How well do first-principles methods describe LuAuSi (P-6m2)?

Lattice constant c. Calculations give 7.184 Å with r2SCAN. In the lab it is 7.151 Å (single crystal, single-crystal diffractometry).

Volume. Calculations give 18.99 Å³/atom with r2SCAN, 18.52 Å³/atom with PBEsol, 18.75 Å³/atom with r2SCAN+rVV10, 19.32 Å³/atom with PBE, 18.45 Å³/atom with MS0 and 19.21 Å³/atom with PET-OMat-S (machine-learned potential). Experiment gives 18.79 Å³/atom (diffraction).

Lattice constant a. Calculations give 4.281 Å with r2SCAN. Experiment gives 4.267 Å (single crystal, single-crystal diffractometry).